Computed values

## NbV2W3 in C2/m
r²SCAN results
nearest neighbours (V–W): 2.62 Å
nearest neighbours (V–V): 2.64 Å
nearest neighbours (W–W): 2.71 Å
nearest neighbours (Nb–V): 2.72 Å

## Y<sub>4</sub>P<sub>2</sub>SeS in P2/m, monoclinic
r²SCAN results
elastic constant (C44): 74.5 GPa
elastic constant (C55): 73.9 GPa
elastic constant (C66): 61.0 GPa
elastic constant (C15): -21.8 GPa
elastic constant (C25): 22.1 GPa
elastic constant (C35): 0.6 GPa

## perite (PbBiO<sub>2</sub>Cl)
r²SCAN results
bulk modulus: 52 GPa
measured: PbBiO2Cl (tetragonal Sillen X, I4/mmm): bulk modulus 56 GPa (powder, 300 K, high-pressure synchrotron XRD)

## Ti5Rh4Ga in P4/mmm
r²SCAN results
mean interband ε2 from 800 to 2500 nm: 36

## intermetallic Mn<sub>2</sub>FeSn in Imm2, orthorhombic
r²SCAN results
states at Fermi level with spin-orbit coupling: 0.49 per eV per atom

## lanthanum cobalt nitride LaCoN<sub>3</sub> in P-1, triclinic
r²SCAN results
mean electron mass: 1.10 electron masses

## silver manganese fluoride Ag<sub>3</sub>MnF<sub>6</sub> in P2<sub>1</sub>/c, monoclinic
HSE results
calculated band gap: 2.77 eV

## BaSr2Ga2Al3 in P63/mmc
r²SCAN results
absorption of a small sphere in water (400 to 700 nm): 16 μm²/μm³
absorption of a small sphere in water (700 to 1350 nm): 5.5 μm²/μm³

## SrTcPH in P4/nmm, tetragonal
r²SCAN results
interband ε2 (3 eV): 7.1
interband ε2 (5 eV): 5.2

## intermetallic SrCaAgIn in F-43m, cubic
r²SCAN results
electrons per atom (filled shells, Ag 4d): 9.9
band centre from the Fermi level (filled shells, Ag 4d): -4.52 eV
electrons per atom (filled shells, In 5s): 1.6
band centre from the Fermi level (filled shells, In 5s): -5.18 eV
electrons per atom (filled shells, In 5p): 3.3
band centre from the Fermi level (filled shells, In 5p): -1.02 eV

## CaSc<sub>3</sub>(BO<sub>3</sub>)<sub>4</sub> in R32, rhombohedral
r²SCAN results
nearest neighbours (B–O): 1.37 Å
nearest neighbours (Sc–O): 2.05 Å
nearest neighbours (Ca–O): 2.46 Å

## intermetallic Ru<sub>2</sub>ZrGa in P4/mmm, tetragonal
r²SCAN results
absorption of a small sphere in water (400 to 700 nm): 8.0 μm²/μm³
absorption of a small sphere in water (700 to 1350 nm): 8.0 μm²/μm³